DFT results

β-dimagnesium silicide
functional: DFT (r2SCAN)
lattice thermal conductivity along the a axis at 300 K from the Boltzmann transport equation with r2SCAN: 12.44 W/(m·K)
lattice thermal conductivity along the b axis at 300 K (BTE, r2SCAN): 12.44 W/(m·K)
lattice thermal conductivity along the c axis at 300 K (BTE, r2SCAN): 12.44 W/(m·K)
phonon MFP at 50% of cumulative κL at 300 K from the Boltzmann transport equation with r2SCAN: 27.6 nm
r2SCAN-BTE orientationally averaged lattice thermal conductivity at 300 K in the isotopically pure limit: 13.53 W/(m·K)
Γ_4ph/Γ_total of heat-carrying phonons at 300 K (r2SCAN, BTE): 8.0 %
observed: thermal conductivity = 8.75 W/(m K) (300 K, total thermal conductivity), thermal conductivity = 7.92 W/(m K) (300 K, measured total)

zinc tantalate (P42/mnm, tetragonal)
functional: DFT (r2SCAN)
largest eigenvalue of κ_lat (r2SCAN, phonon BTE, T = 300 K): 4.67 W/(m·K)

Li2Pt3Ge (P4332, cubic)
functional: DFT (r2SCAN)
net magnetization: 0.00 μB/atom

Sc3Cu2Ga (12-34) (P-3m1, trigonal)
functional: DFT (r2SCAN)
specific surface energy: 1.52 J m-2

YPtBi (F-43m)
functional: Meep, on r²SCAN
wire-grid PER at 193 nm: 21.0 dB
wire-grid polarizer transmittance at 193 nm: 34 %

K2HfTe3 (C2/m, monoclinic)
functional: DFT (r2SCAN)
density: 5.02 g/cm³
formation energy with respect to competing phases: -16 meV atom⁻¹
energy of cohesion: 3.67 eV per atom

Ta2MoOs (Fm-3m, cubic)
functional: G0W0 from r²SCAN
τe at 2 eV (G₀W₀): 19.1 fs
G0W0 electron inelastic scattering length at 2 eV: 8.5 nm
G0W0 electron inelastic scattering length at 5 eV: 1.4 nm
inelastic lifetime τ of 2 eV holes in the G0W0 approximation: 14.6 fs
G0W0 hole inelastic mean free path at 2 eV: 6.5 nm

W7Al (Im-3m, cubic)
functional: DFT (r2SCAN)
V/N: 15.7 A^3/atom